AgAlTe2 (I-42d), external pressure of 3 GPa by HSE -> volume per atom 29.1 A^3/atom; vs experiment: AgAlTe2 (I-42d) at ambient pressure: volume = 29.31 Å³/atom (diffraction)
YCoIn5 (P4/mmm), +1.6% uniaxial deformation along [001] by GGA-PBEsol -> density of states within about 0.2 eV of the Fermi energy 0.351 states/eV per atom, strain energy per atom 1.836 meV/atom, uniaxial stress (+ tensile, − compressive) 1.701 GPa
CrGaBr2F (P4/mmm), spins antiparallel between neighbouring (100) planes by HSE -> largest atomic spin magnetic moment 3.648 Bohr magnetons
VW7 (P4/mmm) by PET-OMat-S (machine-learned potential) -> bulk elastic modulus 282 GPa
Y3ScGa2Se6 (Cm), (100)-plane biaxial strain: +0.8% by GGA-PBEsol -> volume per atom 23.4 A^3/atom
PrAuAl3 (I4mm) by HSE -> density of states within about 0.2 eV of the Fermi energy 0.213 states/eV per atom, spin polarization around the Fermi energy -3.87 %, largest atomic spin magnetic moment 2.029 Bohr magnetons
TiMoNi2Al4 (Pmm2) by PET-OMat-S (machine-learned potential) -> bulk elastic modulus 142 GPa
SrIrGe3 (I4mm), -0.75% uniaxial deformation along [110] by r²SCAN -> average strain perpendicular to the loading direction 0.206 %
PbCd3SeTe3 (R3m) by SCAN+rVV10 (remark: doubtful: it includes the strain energy of another functional's geometry) -> formation energy per atom -0.40 eV atom⁻¹
CuHg2GaSe4 (Fmm2) by SOGGA11-X -> calculated electronic band gap 2.24 eV
Y4CoNi3Sn2 (Cm), (010)-plane biaxial strain: -1% by r²SCAN -> volume per atom 20.0 A^3/atom
Zn6SSe2Te3 (Amm2) by PET-MAD-S 1.6+D3(BJ) (machine-learned potential) -> bulk elastic modulus 57 GPa
RbAg2TlSe2 (P-3m1), P-3m1-type order, 62% pairs of dissimilar atoms by r²SCAN -> relative energy taking the P-3m1 atomic ordering with 25% unlike-species pairs as zero 9.490 meV/atom
SnSSe (Pm) by MS0 (remark: doubtful: it includes the strain energy of another functional's geometry) -> energy difference ΔE with respect to the Pmn21 ordered configuration 4.132 meV/atom
Ga2ScAl3N4P2 (Cm), (001)-plane biaxial strain: +2% by HSE -> largest Sc–ligand distance in the first coordination shell 2.128 angstrom, strain perpendicular to the (001) plane -1.364 %
Cd3S2Se (R3m) by GGA-PBEsol -> harmonic mean of the directional hole effective masses 0.249 m₀, G_H 16.53 GPa, Young's modulus (Voigt–Reuss–Hill average) 45.27 GPa, elastic stiffness coefficient c11 81.40 GPa, elastic stiffness coefficient c12 49.09 GPa